Simulation summary

## ordered Ge0.5Si0.5C (P63mc, hexagonal)
PET-MAD-S 1.6 (machine-learned potential) results
G_VRH: 165.4 GPa
modulus of elasticity (Hill average): 387.8 GPa
C11: 439.2 GPa
C12: 105.5 GPa
C13: 50.98 GPa
C33: 481.2 GPa

## Hf1 N5 Ti3 V1 (Cm, monoclinic), -1% biaxial strain in the (100) plane
r2SCAN meta-GGA results
unit cell dimension a: 10.05 angstrom
lattice parameter b: 3.006 angstrom
unit-cell parameter c: 7.360 angstrom
ρ: 7.575 g/cc
average nearest-neighbor distance ⟨dNN⟩: 2.071 angstrom
d_min(Hf–first shell): 2.134 angstrom

## Ag2 In1 Sn1 (P3m1, trigonal)
PET-MAD-S 1.6 (machine-learned potential) results
lowest optical phonon frequency at Γ (imaginary shown as negative): -27.77 cm^-1

## Hf3 O8 Sn1 (Cmmm, orthorhombic)
HSE06 hybrid DFT results
calculated Eg (direct): 3.724 eV

## Si4 Ti2 V1 Zr1 (Pmmm, orthorhombic)
DFT-LDA results
bulk modulus K: 152 GPa

## cubic perovskite AgTaO3, on the lattice of KTaO3
GW (G0W0 from LDA) results
calculated Eg (direct): 3.832 eV

## ordered Ge0.4Si0.6 (Imm2, orthorhombic), +0.5% uniaxial strain along [001]
Tersoff (force field) results
average volume per atom: 21 A^3/atom

## Lu2 Mg1 O4 (I4/mmm, tetragonal), at 6 GPa
TASK results
calculated Eg (direct): 5.178 eV

## Ag1 Cu1 In2 Pt4 (P4/mmm, tetragonal), -4.5% uniaxial strain along [110]
MACE-MPA-0 (machine-learned potential) results
average volume per atom: 16 A^3/atom

## Na4BN2Cl (P4/mmm)
PET-MAD-S 1.6 (machine-learned potential) results
ΔHf: -0.9 eV atom⁻¹

## L12 AuAg3 (Pm-3m, cubic)
WC results
DOS within ~0.2 eV of EF: 0.263 states/eV per atom

## K2TaSbO6 (P4/mmm), +1% uniaxial strain along [110]
r2SCAN meta-GGA results
average volume per atom: 13 A^3/atom

## beta-Sn3N4
PET-OMat-S (machine-learned potential) results
bulk modulus K: 110 GPa
measured: Sn3N4 (Fd-3m): bulk modulus = 158 GPa (powder, high-pressure X-ray diffraction in argon)

## Al1 Pd1 Zn1 (F-43m, cubic)
DFT (PBE) results
remark: without LO-TO splitting
top zone-centre optical mode: 232 cm^-1

## Nb1 O8 Ti1 V2 (Pmmm, orthorhombic), -0.8% uniaxial strain along [100]
DFT (PBE) results
maximum distance from O to its first-shell neighbors: 2.007 angstrom
mean transverse strain ε_trans: 0.253 %

## Co2 Ga3 Tb1 (Cmcm, orthorhombic)
DFT (PBE) results
unit cell dimension a: 9.241 angstrom
lattice parameter b: 7.757 angstrom
unit-cell parameter c: 5.337 angstrom

## B2 CoFe (Pm-3m)
AM05 results
C44: 146.9 GPa
max. atomic spin moment ms: 2.675 μ_B
measured: ordered moment = 3 μB (B2, for Fe, ordered alloy, approximate value, polarised neutron diffraction)

## Co1 Ni1 Si2 (Pmn21, orthorhombic), -1% biaxial strain in the (001) plane
DFT (PBEsol) results
average volume per atom: 11 A^3/atom

## tetragonal WSi2, -2.25% uniaxial strain along [100]
DFT (PBE) results
remark: doubtful: differences from other cells or methods may come from unequal k-meshes, smearings or other settings; without LO-TO splitting
top zone-centre optical mode: 431 cm^-1
measured: WSi2 (I4/mmm): highest zone-centre phonon = 450 cm⁻¹ (film, Raman scattering)

## Al1 N3 Y2 (Immm, orthorhombic)
r2SCAN meta-GGA results
bulk modulus K: 180 GPa

## C1 Ge1 Si2 (P3m1, trigonal), -1.2% uniaxial strain along [0001]
PET-OMat-S (machine-learned potential) results
remark: without LO-TO splitting
top zone-centre optical mode: 699 cm^-1

## monoclinic LiYO2, -1.2% biaxial strain in the (001) plane
PET-OMat-S (machine-learned potential) results
energy difference ΔE with respect to the unstrained lattice: 1.900 meV atom⁻¹
average in-plane stress (tensile positive): -1.910 GPa

## As1 Au1 Ca1 (P63/mmc, hexagonal), +2% biaxial strain in the (10-10) plane
r2SCAN meta-GGA results
energy difference ΔE with respect to the unstrained lattice: 5.667 meV atom⁻¹
average in-plane stress (tensile positive): 2.055 GPa

## K1 Nb2 O6 Sc1 (I-42m, tetragonal)
SevenNet-0 (machine-learned potential) results
ΔHf: -2.5 eV atom⁻¹